Simulation summary

Crystal; Space group; System; Functional; Remark; Result; experimental value
LaMgZnNbN₄; No. 1; -; r2SCAN with independent particles and HSE06's gap, where absorption reaches 1 per μm; by direct transitions alone, 0.54 eV above the indirect gap; absorption onset (α = 1 μm⁻¹) 3.52 eV; -
cubic perovskite cesium magnesium fluoride; -; -; HSE; -; magnetization M 0.00 μ_B/atom; -
SrNiH₃; No. 221; -; r²SCAN; -; average volume per atom 9.8 Å3/atom; -
TiMo₂C₂; No. 164; -; linear response in r2SCAN; -; total EPC strength 0.43; -
Y₂IrO₆; No. 14; temperature: 300, grain: 50; r²SCAN; -; "four-phonon scattering rate of heat-carrying phonons normalized to their total rate at 300 K (Boltzmann equation, r2SCAN functional) 6.3 %; Λ50 at 300 K (phonon BTE, r2SCAN) 33.6 nm; bulk-normalised phonon thermal conductivity κph/κph,bulk at grain size d = 50 nm and T = 300 K (r2SCAN) 60 %"; -
Ba2SrNi3O9; R-3c; (10-14) surface, no spin; r2SCAN+U+rVV10; -; surface energy per unit area 1.22 J/m²; -
GeMoN₄; No. 160; -; HSE06 with spin-orbit coupling where it matters, averaged at 300 K, over all directions; -; average hole effective mass (HSE06) 0.58 m0; -
ordered CdSbAs₀.₂₅P₀.₇₅; No. 5; temperature: 600, bands: hse06, carriers: electrons, doping: 19; perturbation theory (r2SCAN); -; ion-clamped dielectric constant passed to AMSET 11.5; -
TiBeGe; No. 194; -; r²SCAN; -; magnetization M 0.00 μ_B/atom; -
YNi2CuZn2; Cmmm; -; r²SCAN; -; line resistivity at 8 nm linewidth and 300 K (square cross-section, r2SCAN) 13.2 micro-ohm cm; -
WRe₂N; No. 187; -; r²SCAN; with spin-orbit coupling; energy above the convex hull of competing phases 72 meV atom⁻¹; -
stannite Ag₂ZnSiSe₄; -; temperature: 300; Boltzmann equation in r2SCAN; -; "Tr(κL)/3 at 300 K from DFT (r2SCAN) and the Boltzmann transport equation 0.83 W/(m K); lattice thermal conductivity along the least conductive direction at 300 K (BTE, r2SCAN) 0.61 W/(m K); κL,max/κL,min at 300 K (r2SCAN, BTE) 1.53; average relative linewidth ⟨Γ/ω⟩ at 300 K from the r2SCAN phonon Boltzmann equation 6.25 %; wave-like tunneling fraction of the lattice thermal conductivity at 300 K from the Boltzmann transport equation with r2SCAN 19.92 %"; -
ordered ZnTe₀.₈Se₀.₂; No. 156; -; r2SCAN+rVV10; -; ΔHf -0.57 eV/atom; -
Zn2Ti3O8; R32; -; r2SCANh; -; average volume per atom 11.1 Å3/atom; -
HfB; R-3m; -; r²SCAN; -; average volume per atom 13.2 Å3/atom; -
La2GaN3; C2/c; -; r2SCANh; -; static dielectric constant ε0 36.5; -
AgAl₃Sb₂Te₂; No. 115; -; HSE; -; theoretical direct band gap 1.61 eV; -
Mg₂InSbTe₂; No. 156; -; HSE; -; theoretical E_gap 1.42 eV; -
Mg₄HfS₆; No. 12; -; r²SCAN; -; average volume per atom 19.2 Å3/atom; -
vanadium monoxide; No. 194; -; r2SCANh; -; "theoretical direct band gap 3.17 eV; crystal density 5.67 g/cm^3; energy above the convex hull of competing phases 29 meV atom⁻¹"; VO (rock-salt, Fm-3m): density = 5.6 g/cm³ (stoichiometric VO1.00 with many lattice vacancies, pycnometry)
MgInGa₂ (110); No. 123; -; r²SCAN; -; surface energy per unit area 0.53 J/m²; -
Bi₂Te; No. 164; -; r2SCAN+rVV10; -; "crystal density 8.59 g/cm^3; energy above the convex hull of competing phases 5 meV atom⁻¹; atomization energy per atom 2.66 eV/atom; DOS at EF 0.04 per eV per atom"; -
Zr₇NbW (112̄3); No. 146; -; r²SCAN; -; surface energy per unit area 1.77 J/m²; -
BaLaSbTe (101̄7); No. 160; -; r²SCAN; -; surface energy per unit area 0.56 J/m²; -
Tl₂TiO₃; No. 62; temperature: 300; r2SCAN+U; -; "largest principal value of the r2SCAN+U BTE lattice thermal conductivity tensor at 300 K 1.83 W/(m K); directionally averaged isotopically pure lattice thermal conductivity κ_lat at 300 K from the Boltzmann transport equation with r²SCAN+U 1.01 W/(m K); relative weight of four-phonon processes in the scattering of heat-conducting phonons at 300 K (r2SCAN+U Boltzmann transport) 17.3 %; r2SCAN+U BTE phonon MFP at 50% thermal conductivity accumulation at 300 K 2.6 nm; r2SCAN+U phonon thermal conductivity in the a direction at 300 K from Boltzmann transport theory 0.56 W/(m K); b-axis κL at 300 K from the phonon BTE with r2SCAN+U 1.83 W/(m K)"; -
Mg4Cu20CdZn15; R-3m; (11-20) surface; r²SCAN; -; surface energy per unit area 1.20 J/m²; -
ScMo₂C₂H (011̄3); No. 164; -; r²SCAN; -; work function Φ 3.81 eV; -
CsSbTe₄; No. 2; -; r2SCAN+rVV10; -; energy above the convex hull of competing phases 60 meV atom⁻¹; -
Pt2TiO6; P-31m; temperature: 300; Boltzmann equation in r2SCAN+U; -; "average lattice thermal conductivity at 300 K (r2SCAN+U) 29.0 W/(m K); lattice thermal conductivity along the least conductive direction at 300 K (BTE, r2SCAN+U) 20.84 W/(m K); κL,max/κL,min at 300 K from the r²SCAN+U phonon BTE 1.59; average phonon linewidth-to-frequency ratio at 300 K from the Boltzmann transport equation with r2SCAN+U 0.85 %; relative contribution of phonon coherences to the lattice thermal conductivity at 300 K (BTE, r2SCAN+U) 1.37 %"; -
orthorhombic-I zirconium oxide (111); -; -; r²SCAN; -; surface energy per unit area 1.26 J/m²; ZrO2 (monoclinic, P21/c): mean surface energy = 3.4 J/m² (surface enthalpy, anhydrous surface, averaged over facets, calorimetry on nanoparticles)
AlBN2; I-42d; temperature: 300, grain: 20; r²SCAN; -; "maximum directional lattice thermal conductivity at 300 K from the Boltzmann transport equation with r2SCAN 120.11 W/(m K); directionally averaged lattice thermal conductivity κl at 300 K for a monoisotopic composition (Peierls–Boltzmann equation, r2SCAN) 115.83 W/(m K); four-phonon scattering rate of heat-carrying phonons normalized to their total rate at 300 K (Boltzmann equation, r2SCAN functional) 1.0 %; Λ50 at 300 K (phonon BTE, r2SCAN) 143.9 nm; lattice thermal conductivity along the a axis at 300 K from the Boltzmann transport equation with r2SCAN 120.11 W/(m K); b-axis κl at T = 300 K obtained by solving the BTE with the r²SCAN functional 120.11 W/(m K)"; -
LaB₂C₂; No. 127; -; r²SCAN; -; average volume per atom 11.6 Å3/atom; volume = 11.55 Å³/atom (diffraction)